Calculated properties

magnesium silicon diphosphide (space group P4_12_12) was studied in HSE06 hybrid DFT, where its calculated energy gap equals 2.12 eV. Experiment gives MgSiP2 (chalcopyrite, I-42d) a band gap of 2.34 eV (UV-vis-NIR transmittance).
Within HSE06 hybrid DFT, trinickel diborate (space group Pnnm) is found to have a ΔEf of -1.97 eV/atom.
The (01-18) surface of Sc3WRe5 (space group R-3m) was studied in DFT (PBEsol), where its E_surf equals 2.94 J m⁻².
Within the study of doping limits (r2SCAN, against HSE06's band edges), ordered Mg0.25Zn0.75Te (space group I-42m) is found to have a p-type Fermi-level pinning energy above the valence-band maximum of -0.27 eV, an EC − EF at the n-type doping limit of 0.33 eV and a higher of the two doping limits, each measured into the gap from its band edge of 0.33 eV.